Calculated properties

With r2SCAN, we obtain for Ti3Mo3C2P4 (space group P-3m1) an electronic density of states near the Fermi level (within about 0.4 eV) of 0.397 states/eV per atom. Calculations on Cd4SSeTe2 (space group P4/mmm) with SevenNet-l3i5 (machine-learned potential) yield a C44 of 22.41 GPa, a polycrystalline Poisson's ratio ν (Hill average) of 0.322, a longitudinal sound speed in the polycrystalline material of 3.682 km/s, a v_t (polycrystal) of 1.887 km/s and a θ_D from the mean sound velocity of 213.3 K. Calculations on Zr2Mo2InTe8 (space group Imm2) (-0.5% biaxial strain in the (001) plane) with PBEsol yield a net magnetic moment μ of 0.0 Bohr magnetons per atom. With PBEsol, we obtain for stishovite (SiO2) (-3% axial strain in the [100] direction) an E(ε) − E(0) of 7.478 meV atom⁻¹ and a uniaxial tensile stress (negative in compression) of -9.936 GPa. Calculations on W5Ta (space group Cmmm) with PET-OMat-S (machine-learned potential) yield a ΔH_f of 0.0 eV atom⁻¹. Calculations on GeSi5C6 (space group P3m1) (+3% axial strain in the [11-20] direction) with GLLB-SC yield an electron band mass of 0.43 m0. With PBE0, we obtain for AgCrSe2 (space group R3m) (+1% biaxial strain in the (0001) plane) a net magnetic moment μ of 0.8 Bohr magnetons per atom. Experiment gives unstrained AgCrSe2 (hexagonal delafossite-type, polar R3m) a saturation moment per atom of 0.7 μB (single crystal, in a saturating field, pulsed-field magnetization). Calculations on Hf2ZrTaO8 (space group Pmm2) with AM05 (remark: doubtful) yield an electronic density of states near the Fermi level (within about 0.4 eV) of 0.287 states/eV per atom. With r2SCAN, we obtain for tetragonal BaTiO3 (+1% axial strain in the [100] direction) an E(ε) − E(0) of 0.865 meV atom⁻¹ and a uniaxial tensile stress (negative in compression) of 2.206 GPa. Calculations on Zn4SbB3O10 (space group Cm) with PBE yield a ΔH_f of -1.7 eV atom⁻¹. With PET-OMat-S (machine-learned potential), we obtain for DyPtBi (space group F-43m) a bulk modulus B of 86 GPa. Calculations on LuGa3 (space group Pm-3m) with LAK yield an electronic density of states near the Fermi level (within about 0.2 eV) of 0.362 states/eV per atom. With PET-OMat-S (machine-learned potential), we obtain for Li2CuSb (space group F-43m) a mean atomic volume of 16 Å³/atom. With PBEsol, we obtain for AuCuSn2 (space group P3m1) a ΔH_f of -0.2 eV atom⁻¹. With PBEsol, we obtain for LiMg2Pt (space group Fm-3m) (+1% equibiaxial strain in (001)) a calculated band gap of 0.0 eV. Calculations on Re3Co3Pt2 (space group P-6m2) with LDA yield a calculated band gap of 0.0 eV. Calculations on ordered Sc0.625Al0.375N (space group P-6m2) with r²SCAN+rVV10 yield a calculated minimum direct band gap of 2.398 eV. With PBEsol, we obtain for K4Ag2AsBi (space group Amm2) (+1.5% equibiaxial strain in (001)) (remark: doubtful) a mean high-frequency relative permittivity of 7.766 and a long-wavelength index of refraction (isotropic average) of 2.787. Calculations on GeSi3O8 (space group Cmmm) (+3% biaxial strain in the (010) plane, other dimensions held) with r2SCAN yield a calculated band gap of 3.5 eV. With PET-MAD-S 1.6 (machine-learned potential), we obtain for ScGaB2N4 (space group Amm2) a mean atomic volume of 9 Å³/atom. With PBEsol, we obtain for CuAu-ordered CuInS2 (+2% axial strain in the [100] direction) a wavenumber of the lowest-lying optical phonon at the Brillouin zone centre (negative if imaginary) of 64.21 1/cm. With PET-OMat-S (machine-learned potential), we obtain for TaVO5 (space group P2_1/m) (+1% axial strain in the [100] direction) a mean atomic volume of 13 Å³/atom. Measurements on unstrained TaVO5 (Pnma) find a volume of 16.19 Å³/atom (diffraction). With PET-OMat-S (machine-learned potential), we obtain for Ir2PtNi (space group Pmmm) a bulk modulus B of 278 GPa. Calculations on Au4NBr (space group P-43m) with revPBE yield a G_H of 2.89 GPa, a Hill Young's modulus E_H of 8.50 GPa, a C11 of 48.94 GPa, a C12 of 41.95 GPa and a C44 of 2.55 GPa. With revPBE, we obtain for cubic perovskite SrFeO3 an electronic density of states near the Fermi level (within about 0.2 eV) of 0.224 states/eV per atom, a spin polarization near the Fermi level of -28.60 % and a highest spin moment of any atom of 2.814 μB. In experiments on it, the ordered moment is 2.96 μB (cubic perovskite, single crystal, for Fe, 2 K, single-crystal neutron diffraction). With PBEsol, we obtain for Cd4NSbBr2 (space group I-4m2) (remark: doubtful) an electronic density of states near the Fermi level (within about 0.2 eV) of 0.238 states/eV per atom. With PBE, we obtain for wurtzite ZnTe (-0.5% equibiaxial strain in (0001)) an E(ε) − E(0) of 0.526 meV atom⁻¹ and an average in-plane normal stress (+ tensile, − compressive) of -0.487 GPa. Calculations on ordered Sc0.5In0.5N (space group Pmm2) (+1.5% equibiaxial strain in (001)) with PBEsol yield a calculated minimum direct band gap of 1.400 eV. Calculations on rutile TiO2 (space group P4_2/mnm) (-3% equibiaxial strain in (001)) with GFN1-xTB (tight binding) (remark: without LO-TO splitting) yield a highest Γ-point phonon frequency of 736 1/cm. In experiments on unstrained TiO2 (rutile, P42/mnm), the highest zone-centre phonon is 826 cm⁻¹ (Raman). With r2SCAN, we obtain for La2Mg17 (space group R-3m) a volumetric mass density of 2.440 g/cm^3, a mean distance to the closest neighbouring atom of 3.045 Å, an a of 10.33 Å, a lattice constant c of 15.26 Å and an avg. 1NN shell distance (Mg site) of 3.177 Å. Calculations on NaBiRu2O6 (space group R3) with WC yield a net magnetic moment μ of 0.4 Bohr magnetons per atom. Calculations on MoSeTe (space group P-6m2) with rev-vdW-DF2 yield a mean atomic volume of 23 Å³/atom.